First-principles data

Formula	Space group	Case	Method	Remark	Result	measured
TiPd2Mg	P4/mmm	-	GGA-PBEsol	-	average Fermi velocity 3.196 10⁵ m/s	-
hexagonal MoHf	P-6m2, no. 187	-	LDA	doubtful	average Fermi velocity 2.805 10⁵ m/s	-
Ni3Si	Pm-3m	-	GGA-PBE	-	average Fermi velocity 1.670 10⁵ m/s	-
L12 Au3Ni	Pm-3m	at 2 GPa	GGA-PBE	-	average Fermi velocity 4.498 10⁵ m/s	-
trigonal AuBNBr	P3m1, no. 156	-	AM05	-	average Fermi velocity 2.016 10⁵ m/s	-
hexagonal SnAgAu$_{2}$	P-6m2, no. 187	-	GGA-PBEsol	doubtful	average Fermi velocity 7.576 10⁵ m/s	-
InAlSb2	Cm	-	PBEsol+SOC	doubtful	average Fermi velocity 8.301 10⁵ m/s	-
hexagonal manganese monotelluride	P6$_{3}$/mmc, no. 194	+2.25% shear deformation between [0001] and [1-100]	GGA-PBE	-	average Fermi velocity 3.366 10⁵ m/s; max. atomic spin moment m$_{s}$ 3.670 μB	unstrained MnTe (NiAs type, P63/mmc): ordered moment = 5 μB (for Mn)
cubic BeCo$_{2}$Ti	Fm-3m, no. 225	(110) biaxial strain, ε$_{∥}$ = +2.25%, ε$_{⊥}$ = 0	GGA-PBEsol	-	average Fermi velocity 3.183 10⁵ m/s; strain-induced change in total energy 14.57 meV atom⁻¹; ⟨σ$_{∥}$⟩ (tension positive) 9.868 GPa	-
L21 InCo$_{2}$Fe	-	under an applied pressure of 9 GPa	r²SCAN	-	average Fermi velocity 5.076 10⁵ m/s; max. atomic spin moment m$_{s}$ 2.959 μB	-
L12 Ni3Ge	Pm-3m	-	GGA-PBEsol	-	average Fermi velocity 1.640 10⁵ m/s	-
TaNbRu2	P4/mmm	-	GGA-PBE	doubtful	average Fermi velocity 3.902 10⁵ m/s	-
trigonal MoHfN$_{2}$	P-3m1, no. 164	-	r²SCAN	-	average Fermi velocity 3.732 10⁵ m/s	-
cubic Pb$_{3}$Sn	Fm-3m, no. 225	-	LAK	doubtful	average Fermi velocity 10.84 10⁵ m/s	-
Hg	P6/mmm	+1.6% uniaxial strain along [0001], other dimensions held	r2SCAN+D3(BJ)	-	average Fermi velocity 9.833 10⁵ m/s	-
α-Zr	P63/mmc	at 2 GPa	GGA-PBEsol	doubtful	average Fermi velocity 3.461 10⁵ m/s	-
trigonal SnEuN$_{2}$	P3m1, no. 156	(0001) biaxial strain, ε$_{∥}$ = +1.6%, ε$_{⊥}$ = 0	GGA-PBEsol	-	average Fermi velocity 0.867 10⁵ m/s; max. atomic spin moment m$_{s}$ 6.454 μB	-
hexagonal VMnC$_{2}$	P-6m2, no. 187	-	rSCAN	doubtful	average Fermi velocity 2.535 10⁵ m/s	-
L12 Pd3Au	Pm-3m	+2% biaxial strain in the (110) plane, other dimensions held	r²SCAN	doubtful	average Fermi velocity 2.595 10⁵ m/s	-
NiCu	Pm-3m	-	r²SCAN	-	average Fermi velocity 2.266 10⁵ m/s; max. atomic spin moment m$_{s}$ 0.247 μB	-
cubic PbIn$_{2}$	Fm-3m, no. 225	-	GGA-PBEsol	-	average Fermi velocity 7.617 10⁵ m/s; elastic stiffness coefficient c$_{11}$ 36.97 GPa; elastic stiffness coefficient c$_{12}$ 36.90 GPa; elastic stiffness coefficient c$_{44}$ 1.72 GPa; orientationally averaged unscreened plasma frequency 4.766 eV; directionally averaged resistivity–mean free path product 21.77 10⁻¹⁶ Ω m²	-
orthorhombic NiCoMo$_{2}$	Pmmm, no. 47	lattice fixed to that of Fe$_{2}$CoNi	GGA-PBEsol	doubtful	average Fermi velocity 3.856 10⁵ m/s	-
L12 GaFe$_{3}$	-	uniaxial strain ε = +3% along [001]	GGA-PBEsol	-	average Fermi velocity 2.786 10⁵ m/s; max. atomic spin moment m$_{s}$ 2.396 μB; strain-induced change in total energy 2.688 meV atom⁻¹; σ (uniaxial, tension positive) 2.774 GPa	unstrained GaFe3 (Fm-3m): ordered moment = 2.5 μB (for Fe)
trigonal InAg	P3m1, no. 156	-	LDA	-	average Fermi velocity 9.158 10⁵ m/s	-
hexagonal zirconium(III) nitride	P6$_{3}$/mmc, no. 194	-	LDA	doubtful	average Fermi velocity 4.647 10⁵ m/s	-
1T-platinum ditelluride	-	-	r2SCAN+rVV10	doubtful	average Fermi velocity 5.588 10⁵ m/s	-
cubic sodium monogermanide	Fd-3m, no. 227	-	GGA-PBE	-	average Fermi velocity 6.308 10⁵ m/s; orientationally averaged unscreened plasma frequency 4.591 eV; directionally averaged resistivity–mean free path product 17.04 10⁻¹⁶ Ω m²	-
tetragonal CoMo	P4/mmm, no. 123	-	GGA-PBEsol	-	average Fermi velocity 5.438 10⁵ m/s	-
orthorhombic InAg$_{3}$	Cmmm, no. 65	-	GGA-PBE	doubtful	average Fermi velocity 11.82 10⁵ m/s	-
RuAl2Co	Fm-3m	-	r²SCAN	-	average Fermi velocity 6.254 10⁵ m/s	-
hexagonal niobium monophosphide	P6$_{3}$/mmc, no. 194	starting from the NiAs-type structure	revPBE	doubtful	average Fermi velocity 2.943 10⁵ m/s	-
InAl	R-3m	-	GGA-PBE	doubtful	average Fermi velocity 13.75 10⁵ m/s	-